First-principles data

CsCuBr2 in I-42d was studied in DFT-r2SCAN, where its heat of formation equals -1.18 eV atom⁻¹. Within DFT-PBE, RuOs4Ir4 in I4/mmm is found to have a heat of formation of 0.02 eV atom⁻¹. BaHg2O2Cl2 in Cmmm was studied in DFT-HSE06, where its heat of formation equals -1.35 eV atom⁻¹. CaUN2 in I41/amd was studied in DFT-PBE, where its heat of formation equals -1.21 eV atom⁻¹. Within r2SCAN+U, Li2NiW2O8 in P-1 is found to have a heat of formation of -2.18 eV atom⁻¹. Ca2CuO3 in Cmcm was studied in DFT-r2SCAN, where its heat of formation equals -2.37 eV atom⁻¹. WO2Cl2 in Fmm2 was studied in r2SCAN+rVV10, where its heat of formation equals -1.81 eV atom⁻¹. As measured, WO2Cl2 (phase not stated) has a formation enthalpy of -186.5 kcal/mol (298 K). Cs2NaYCl6 in Fm-3m was studied in DFT-PBE, where its heat of formation equals -2.20 eV atom⁻¹. As measured, it has a formation enthalpy of -2400 kJ/mol (ideal cryolite (elpasolite), cubic, single crystal, 298 K, solution calorimetry with thermochemical cycle). K2NiPdF6 in I4/m was studied in r2SCAN+U, where its heat of formation equals -2.40 eV atom⁻¹. MnS2 in R-3m was studied in r2SCAN+rVV10, where its heat of formation equals -0.78 eV atom⁻¹. When MnS2 (Pa-3) is measured, the formation enthalpy is -210 kJ/mol (298 K, thermochemical tables). Within DFT-PBE, CuZnAs in P4/nmm is found to have a heat of formation of -0.03 eV atom⁻¹. Within DFT-r2SCAN, YBi3 in P63/mmc is found to have a heat of formation of -0.36 eV atom⁻¹. LiCuAl2Se4 in Pc was studied in r2SCAN+rVV10, where its heat of formation equals -0.98 eV atom⁻¹. TiNi9Si2 in P4/mmm was studied in DFT-r2SCAN, where its heat of formation equals -0.44 eV atom⁻¹. Within HSEsol, CsRbWO4 in Pnma is found to have a heat of formation of -2.21 eV atom⁻¹. Th2Bi in I4/mmm was studied in r2SCAN+rVV10, where its heat of formation equals -0.51 eV atom⁻¹.